How well do first-principles methods describe NaAg2 (Fd-3m)?

Debye temperature
- expt.: 233 K (polycrystal, calorimetric, low-temperature heat capacity)
- calculated, DFT (PBEsol): 252.8 K
- calculated, DFT (r2SCAN): 227 K
- calculated, MACE-MPA-0 (machine-learned potential): 216.1 K
- calculated, PET-OMAD-S (machine-learned potential): 232.1 K
- calculated, DFT (LDA): 267.9 K

Lattice constant a
- expt.: 7.95 Å (quoted from Feschotte and Spitz)
- expt.: 7.923 Å (diffraction)
- expt.: 7.943 Å (powder X-ray diffraction)
- expt.: 7.91 Å (MgCu2 type)
- calculated, DFT (r2SCAN): 7.916 Å
- calculated, DFT (PBEsol): 7.848 Å
- calculated, DFT (PBE): 8.018 Å

Band gap
- expt.: 0 eV (a metal, no gap)
- calculated, revPBE: 0.00 eV
- calculated, DFT (PBEsol): 0.00 eV
- calculated, revTPSS: 0.00 eV
- calculated, r2SCAN+D4: 0.00 eV
- calculated, LDA (VWN): 0.00 eV
- calculated, vdW-DF-cx: 0.00 eV
- calculated, revPBE+D3(BJ): 0.00 eV
- calculated, WC: 0.00 eV
- calculated, DFT (PBE): 0.00 eV
- calculated, DFT (LDA): 0.00 eV
- calculated, DFT (r2SCAN): 0.00 eV

Volume
- expt.: 20.72 Å³/atom (diffraction)
- calculated, DFT (LDA): 19.15 Å³/atom
- calculated, revPBE+D3(BJ): 19.86 Å³/atom
- calculated, DFT (PBEsol): 20.14 Å³/atom
- calculated, SevenNet-0 (machine-learned potential): 21.72 Å³/atom
- calculated, vdW-DF-cx: 20.38 Å³/atom
- calculated, DFT (PBE): 21.48 Å³/atom
- calculated, DFT (r2SCAN): 20.68 Å³/atom
- calculated, MACE-MPA-0 (machine-learned potential): 22.01 Å³/atom
- calculated, PET-OMAD-S (machine-learned potential): 20.16 Å³/atom
- calculated, SevenNet-l3i5 (machine-learned potential): 21.82 Å³/atom
- calculated, revTPSS: 20.31 Å³/atom